formula & symmetry & method & bulk elastic modulus [GPa] & experimental value \\
\hline
orthorhombic Y4Co3Ge8 & Pmm2, orthorhombic & r²SCAN & 101 & - \\
gamma-Ca2SiO4 & - & r²SCAN & 99 & Ca2SiO4 (P21/c): bulk modulus = 103 GPa (powder) \\
orthorhombic CaPtSi2 & Cmcm, orthorhombic & r²SCAN & 107 & - \\
tetragonal Gd2Pd2Pb & P4/mbm, tetragonal & r²SCAN & 88 & - \\